DFT results

Formula	Space group	Case	Functional	Remark	Calculated min. direct gap [eV]	measured
orthorhombic CsRbLi<sub>2</sub>I<sub>4</sub>	Imm2, no. 44	+1% biaxial strain parallel to (100)	HSE06 hybrid DFT	-	4.613	-
TiHfSSe3	P3m1	at 1 GPa	HSE06 hybrid DFT	doubtful	0.738	-
matlockite-type BaFBr	P4/nmm	-	DFT (PBEsol)	-	4.658	band gap = 8.3 eV (excitation spectrum threshold)
orthorhombic ordered BaS<sub>0.2</sub>Se<sub>0.8</sub>	Immm, no. 71	+1.6% uniaxial strain parallel to [010]	r2SCAN+D3(BJ)+SOC	-	2.469	-
tetragonal Ca<sub>2</sub>AsCl	P4/mmm, no. 123	-	MS0	-	0.610	-
CdMgSSe	Cm	-	evGW0@r2SCAN	-	3.163	-
rhombohedral GaAlB<sub>2</sub>N<sub>4</sub>	R3m, no. 160	-	rev-vdW-DF2	-	3.636	-
trigonal BeZn<sub>2</sub>Te<sub>3</sub>	P3m1, no. 156	-	LDA (VWN)	-	1.514	-
tetragonal MgS	P4<sub>2</sub>/mnm, no. 136	constrained to the MgSe lattice	HSE06 hybrid DFT	-	3.832	-
RbLi₂InBr₅Cl	P1, triclinic	pressurized to 2 GPa	r2SCAN+rVV10	-	3.639	-
stannite Cu<sub>2</sub>CdGeSe<sub>4</sub>	I-42m, no. 121	-1.2% biaxial strain parallel to (001)	evGW0@r2SCAN	-	0.452	unstrained Cu2CdGeSe4 (α, stannite type, I-42m): band gap = 1.29 eV
BSe	P-3m1	-	PBEsol0	-	4.593	-
trigonal ordered Si<sub>0.5</sub>Ge<sub>0.5</sub>	P-3m1, no. 164	+1.5% biaxial strain in (0001), no Poisson relaxation	M05	-	1.482	-
trigonal ZrSnSSe<sub>3</sub>	P3m1, no. 156	-	r2SCAN+D3(BJ)	-	1.293	-
tetragonal AuAlTe<sub>2</sub>	I-42d, no. 122	-	DFT (PBEsol)	-	0.247	-
orthorhombic HgP<sub>2</sub>	Pna2<sub>1</sub>, no. 33	-	DFT (PBEsol)	-	1.315	-